Simulation summary

When HfTiN in Pmn21 is calculated with PET-MAD-S 1.6 (machine-learned potential), the cell volume per atom is 13.8 Å³ per atom.
When HfNi2Sb in No. 194 is calculated with SevenNet-0 (machine-learned potential), the cell volume per atom is 15.9 Å³ per atom.
When Si2CGe in No. 31 is calculated with PET-OMat-S (machine-learned potential), the cell volume per atom is 15.1 Å³ per atom.
When CuO in No. 131 is calculated with SevenNet-l3i5 (machine-learned potential), the cell volume per atom is 11.1 Å³ per atom. As measured, CuO (C2/c) has a volume of 10.11 Å³/atom (diffraction).
When fcc Au is calculated with EAM (force field), the cell volume per atom is 16.9 Å³ per atom. As measured, Au (Fm-3m) has a volume of 16.96 Å³/atom (diffraction).
We ran PBE on α-FeSO4 in Cmcm and found that its cell volume per atom is 12.0 Å³ per atom. Experiment gives FeSO4 (Pnma) a volume of 11.81 Å³/atom (293 K, diffraction).
We ran PET-OMat-S (machine-learned potential) on CoNi2Si6 in No. 71 and found that its cell volume per atom is 13.0 Å³ per atom.
When Ti4N4SO in No. 8 is calculated with AM05, the cell volume per atom is 16.7 Å³ per atom.
When SrRh2Ge2 in No. 139 is calculated with PBE, the cell volume per atom is 19.5 Å³ per atom.
We ran PET-OMat-S+D3(BJ) (machine-learned potential) on HfZrSn4S8Se4 in Cm and found that its cell volume per atom is 23.2 Å³ per atom.
When monoclinic GaTe in C2/m is calculated with SevenNet-0+D3(BJ) (machine-learned potential), the cell volume per atom is 29.7 Å³ per atom. Experimentally, GaTe (C2/m) has a volume of 29.94 Å³/atom (diffraction).
We ran PBE on AgBiSCl2 in No. 63 and found that its cell volume per atom is 25.3 Å³ per atom. When AgBiSCl2 (Cmcm) is measured, the volume is 24.02 Å³/atom (diffraction).
When HfNbGe4 in No. 22 is calculated with PET-OMat-S (machine-learned potential), the cell volume per atom is 17.2 Å³ per atom.
We ran PBE on MoC in No. 194 and found that its cell volume per atom is 10.5 Å³ per atom.
We ran PBEsol on L10 NiCu in No. 123 and found that its cell volume per atom is 10.8 Å³ per atom.
When Sr2H3NO6 in No. 189 is calculated with PBE+D3, the cell volume per atom is 11.3 Å³ per atom. Experiment gives it a volume of 11.20 Å³/atom (293 K, diffraction).